Q: What does mBJ give for NaYGe2O6 in P4/mmm, #123?
A: The calculated smallest direct gap is 3.798 eV.

Q: What does GW (G0W0@PBE) give for BN in Fmm2?
A: The calculated smallest direct gap is 6.228 eV.
Experiment gives BN (hexagonal (layered), P63/mmc) a smallest direct gap of 6.42 eV (film, 300 K, photocurrent excitation spectroscopy).

Q: What does r2SCAN+rVV10 give for W2S3Se in Pmm2, #25 (-1% [001] uniaxial strain)?
A: The calculated smallest direct gap is 1.360 eV.

Task: estimate the PBEsol result for GaAlN2 in P3m1.
Answer: calculated smallest direct gap 2.984 eV

Q: What does PBEsol give for NaZnHBr2 in Pmmm, #47 (pressurized to 15 GPa)?
A: The calculated smallest direct gap is 2.199 eV.

Task: estimate the PBE result for KAgIn2Se4 in I-4, #82 (pressurized to 2 GPa) (remark: doubtful: the gap is so narrow that the bands may be crossed or inverted).
Answer: calculated smallest direct gap 0.279 eV

Task: estimate the r²SCAN result for sodium orthoantimonate (Na3SbO4) in I-43m, #217.
Answer: calculated smallest direct gap 3.091 eV

Q: What does HSE06@PBE give for lithium gallium oxide (LiGaO2) in P4/mmm, #123 (-1.6% [001] uniaxial strain)?
A: The calculated smallest direct gap is 3.515 eV.
In experiments on unstrained LiGaO2 (Pna21), the band gap is 5.6 eV (powder, optical band gap).

Task: estimate the vdW-DF2 result for MgCd5Se3Te3 in P3m1, #156 (-1% [0001] uniaxial strain).
Answer: calculated smallest direct gap 0.385 eV

Task: estimate the PBEsol result for zirconium titanate (ZrTiO4) in I-4m2, #119.
Answer: calculated smallest direct gap 2.517 eV
In the lab, ZrTiO4 (alloy, Pbcn) shows a band gap of 3.65 eV (diffuse reflectance at room temperature).

Task: estimate the HSE06@PBE result for WMoO6 in P21, #4.
Answer: calculated smallest direct gap 2.867 eV

Q: What does rVV10 give for sodium yttrium fluoride (NaYF4) in R-3m, #166 (+1.5% axial strain along [0001] at fixed cross-section)?
A: The calculated smallest direct gap is 6.356 eV.

Q: What does PBEsol give for K4ZnP2 in R-3m, #166 (+4.5% isotropic strain within the (0001) plane)?
A: The calculated smallest direct gap is 0.898 eV.

Q: What does GW (G0W0@PBE) give for Ge2NI in Pmn21, #31?
A: The calculated smallest direct gap is 1.336 eV.

Task: estimate the HSE06@PBE result for NaLaHf2O6 in Imm2, #44.
Answer: calculated smallest direct gap 6.005 eV

Q: What does LDA give for Ba3ZrTi2O9 in Pmm2 (+3.6% biaxial strain in the (001) plane, other dimensions held)?
A: The calculated smallest direct gap is 2.348 eV.

Task: estimate the HSE06@PBE result for HfSi5N8 in Pm, #6.
Answer: calculated smallest direct gap 4.448 eV

Q: What does PBE0@PBE give for GeSiO4 in Fmmm, #69?
A: The calculated smallest direct gap is 6.596 eV.

Q: What does LDA give for YPdInO4 in I4mm, #107 (remark: doubtful: the gap is so narrow that the bands may be crossed or inverted)?
A: The calculated smallest direct gap is 0.713 eV.

Q: What does r²SCAN give for Ga2AlP3 in P3m1, #156?
A: The calculated smallest direct gap is 2.466 eV.

Q: What does HSE06 give for PbSnSeTe in R3m?
A: The calculated smallest direct gap is 0.394 eV.

Task: estimate the PBEsol result for an ultrathin sheet of Bi5SbSeTe8 (+1% equibiaxial in-plane strain).
Answer: calculated smallest direct gap 0.981 eV

Q: What does optB88-vdW give for hafnia (HfO2) in C2/m, #12?
A: The calculated smallest direct gap is 5.048 eV.
Experiment gives HfO2 (monoclinic, P21/c) a smallest direct gap of 5.61 eV (powder, 300 K, diffuse reflectance).

Q: What does r²SCAN give for HfZrSe4 in P-3m1, #164?
A: The calculated smallest direct gap is 1.271 eV.